C28H18N4O2 (P-1): theory against experiment

Volume. Experiment gives 11.07 Å³/atom (diffraction). Calculations give 10.21 Å³/atom with r2SCAN+rVV10.